Fe2IrPd in P4/mmm (+1.6% biaxial strain in the (001) plane) was studied in DFT-PBE, where its largest on-site spin moment equals 2.923 μ_B, its elastic strain energy equals 5.049 meV per atom and its mean in-plane stress σ_∥ (positive = tensile) equals 3.358 GPa. Within DFT-PBEsol, CaLa2FeO6 in R-3 is found to have a largest on-site spin moment of 1.731 μ_B. WVSeTe3 in P3m1 (on the lattice of WMoSeTe3) was studied in DFT-PBE, where its largest on-site spin moment equals 1.129 μ_B. Within AM05, orthorhombic perovskite lanthanum chromite (on the lattice of YCrO3) is found to have a largest on-site spin moment of 2.555 μ_B. Experimentally, unstrained LaCrO3 (Pnma) has an ordered moment of 2.49 μB (powder, for Cr, neutron diffraction). Within PBE+U, the strontium vanadium oxide SrV3O7 in Pmmn is found to have a largest on-site spin moment of 1.070 μ_B. Nb2TiCrN4 in P2/m (on the lattice of Hf2TiCrN4) was studied in HSEsol, where its largest on-site spin moment equals 2.422 μ_B. Within DFT-PBE, copper gallium oxide (CuGaO2) in Cmmm (started as Cmmm (form 1)) is found to have a largest on-site spin moment of 0.039 μ_B. corundum-type V2O3 in R-3c was studied in PBE+D2, where its largest on-site spin moment equals 0.901 μ_B. Measurements on it find an ordered moment of 1.2 μB (for V). the strontium cobalt oxide Sr4Co6O13 in Fmm2 was studied in DFT-r2SCAN, where its largest on-site spin moment equals 2.850 μ_B. CrVO4 in Cmcm (on the lattice of CrPO4) was studied in DFT-r2SCAN, where its largest on-site spin moment equals 2.790 μ_B. As measured, unstrained CrVO4 (Cmcm) has an ordered moment of 2.1 μB (for Cr, 4.2 K). Within vdW-DF-C09, chromium tantalate (CrTaO4) in I41md (+2.4% biaxial strain in the (110) plane, other dimensions held) is found to have a largest on-site spin moment of 2.731 μ_B. Within DFT-PBEsol, the Ti-Rh-Cu-Al compound Ti2Rh5Cu2Al5 in P4mm (remark: doubtful) is found to have a largest on-site spin moment of 0.113 μ_B. Within DFT-r2SCAN, the vanadium zirconium fluoride VZr2F11 in Ibam is found to have a largest on-site spin moment of 1.850 μ_B. Within DFT-PBEsol, the yttrium cobalt bromide Y6CoBr10 in P-1 is found to have a largest on-site spin moment of 0.130 μ_B. Within DFT-r2SCAN, the scandium bismuth iron oxide ScBi2FeO6 in R3 is found to have a largest on-site spin moment of 4.092 μ_B. Within DFT-HSE06, the barium calcium manganese oxide BaCaMn2O6 in P4/mmm (remark: not the ground state) is found to have a largest on-site spin moment of 2.614 μ_B.